Sr2MoO4 (Fmmm) by HSE06 hybrid DFT => calculated band-gap energy 0.00 eV [observed: Sr2MoO4 (I4/mmm): band gap = 0 eV (a metal, no gap)]
Eu2Ca4Sn5Pb3 (C2) by HSE06 hybrid DFT => net magnetic moment μ 1.01 Bohr magnetons per atom
Ca3FeN3 (P6_3/m), neutral N vacancy, simulation box of 28 atoms by DFT (PBEsol) => DOS within ~0.4 eV of EF 0.431 states/eV per atom, spin polarization near the Fermi level -3.21 %, total spin magnetic moment of the cell 0.645 Bohr magnetons, maximum local spin moment 1.746 Bohr magnetons
Y2CuGa (P4/mmm) by MACE-MPA-0 (machine-learned potential) => elastic modulus C44 43.65 GPa, νH 0.277, isotropic aggregate VP 4.568 km/s, vt (polycrystal) 2.539 km/s, Debye temperature (elastic) 299.7 K
Sn2HfSiO6 (R3), 2D form, 1L by HSEsol => VBM depth below vacuum 6.25 eV
ordered Ge0.5625Si0.4375 (R3m) by HSE06 hybrid DFT => calculated largest energy gap near the Fermi level 0.911 eV, calculated electronic gap between occupied and empty levels 0.911 eV
AuCu2Zn(100) slab (I-4m2), 5.6-Å-thick slab by MACE-MPA-0 (machine-learned potential) => specific surface energy 1.13 J/m^2
TaNiSi(100) slab (Pnma), 9.2-Å-thick slab by HSE06 hybrid DFT => calculated band-gap energy 0.00 eV
Sc4AuGa3 (P4/mmm), neutral Au-on-Ga antisite (site 1 of 2), simulation box of 32 atoms by r2SCAN meta-GGA => DOS within ~0.4 eV of EF 0.600 states/eV per atom
Na5AuCl4 (C2/m) by r2SCAN meta-GGA => average volume per atom 22.7 Å^3/atom
CoAl11 (P-3m1) by PBEsol+DMFT => largest screened d-shell local moment in the paramagnetic phase 0.337 Bohr magnetons, largest unscreened (instantaneous) d-shell local moment 1.381 Bohr magnetons
Ta (P63/mmc), (0001) surface, 5.0 Å film by DFT (PBEsol) => calculated band-gap energy 0.00 eV [observed: bulk Ta (Im-3m): band gap = 0 eV (a metal, no gap)]
ZrW2O8 (P-3m1) by rVV10 => calculated band-gap energy 3.45 eV [observed: ZrW2O8 (P213): band gap = 4.0 eV (powder)]
LiNbO3-type ZnTiO3 (R3c), Ta substituting for Ti, 1 in 14 by DFT (PBEsol) => calculated largest energy gap near the Fermi level 2.804 eV, calculated electronic gap between occupied and empty levels 0.000 eV [observed: undoped ZnTiO3 (R-3): band gap = 3.1 eV]
Ga3AlP2As2 (Amm2) by r2SCAN meta-GGA => cell parameter a 3.936 Å, cell parameter along the b axis 7.865 Å, cell length c 11.12 Å
RuWO5 (Pmma) by HSE06 hybrid DFT => DOS within ~0.4 eV of EF 0.184 states/eV per atom